Bi₃SbTe₆ in Cm, monoclinic, ultrathin sheet, number of layers: 1 by HSE06 => computed direct band gap 1.545 eV
cadmium mercury zinc telluride CdHgZnTe₃ in Imm2, orthorhombic by HSE06@PBE => computed direct band gap 0.846 eV
marcasite-type osmium diphosphide in Pnnm, orthorhombic, (010) slab, 11.8 Å thick film by AM05 => computed direct band gap 0.574 eV
4H-tin disulfide, ultrathin sheet, 2-layer by SCAN => computed direct band gap 1.956 eV; vs experiment: bulk SnS2 (CdI2 type, P-3m1): smallest direct gap = 2.88 eV (single crystal, forbidden direct transitions, optical absorption)
lithium indium telluride (LiInTe₂) in P3m1, trigonal by HSE06 => computed direct band gap 0.696 eV; vs experiment: LiInTe2 (chalcopyrite, I-42d): band gap = 1.46 eV
SnGeSb4Se8 in C2/m, sheet, 2 layers by HSE06 => computed direct band gap 0.560 eV
rock salt lead selenide, (001) slab, 15.4 Å thick film by SCAN => computed direct band gap 0.947 eV; vs experiment: bulk PbSe (rocksalt, Fm-3m): smallest direct gap = 0.29 eV (300 K, direct)
GeSiO4 in C2221, (110) surface, 15.2 Å film by HSE06@PBE => computed direct band gap 6.044 eV
lead bromide (PbBr₂) in P6₃mc, hexagonal, ultrathin sheet, 3-layer by HSE06@PBE => computed direct band gap 3.470 eV; vs experiment: bulk PbBr2 (Pnma): band gap = 4.1 eV (8 K, two-photon excitation spectroscopy)
tetragonal YOCl in P4/nmm, (100) surface, 9.8 Å film by PBE0@PBE => computed direct band gap 6.732 eV
BrI₂Rb₃ in P4/mmm, tetragonal by HSE06@PBE => computed direct band gap 4.609 eV
BInP₂ in R3m, rhombohedral, (11-20) slab, 7.4 Å thick film by PBE => computed direct band gap 0.790 eV
GeN₄Si₂ in P2₁/m, monoclinic by PBEsol => computed direct band gap 3.994 eV
CuGaSSe in Cc, monoclinic, (010) slab, 3.9 Å thick film by r2SCAN => computed direct band gap 2.333 eV; vs experiment: bulk CuGaSSe (I-42d): optical gap = 1.92 eV (absorption)
cadmium zinc telluride CdZnTe₂ in P3m1, trigonal by HSE06 => computed direct band gap 1.500 eV
indium aluminum antimonide InAl₂Sb₃ in P3m1, trigonal, (11-20) slab, 4.5 Å thick film by LDA => computed direct band gap 1.419 eV
GeSeSnTe in Pmc2₁, orthorhombic, ultrathin sheet, 4-layer by LDA => computed direct band gap 0.706 eV
LiCuO2 in C2/m, (100) surface, 12.5 Å film by WC (remark: doubtful: the gap is so narrow that the bands may be crossed or inverted) => computed direct band gap 0.456 eV
tungsten molybdenum telluride WMoTe₄ in Cm, monoclinic by PBE0@PBE => computed direct band gap 2.135 eV
SiC in P-6m2, sheet, 3 layers by HSE06@PBE => computed direct band gap 2.800 eV; vs experiment: bulk SiC (3C, F-43m): smallest direct gap = 6.0 eV (298 K)
In2TeSe in Cm, sheet, 2 layers by r²SCAN+D3(BJ) => computed direct band gap 1.369 eV
HfSSe in C2/m, sheet, 2 layers by PBE+D3(BJ) => computed direct band gap 0.564 eV
BeZnS2 in R3m by HSE06 => computed direct band gap 4.598 eV
In₂SSe in P-3m1, trigonal, ultrathin sheet, 2-layer by PBE+D3(BJ) => computed direct band gap 1.232 eV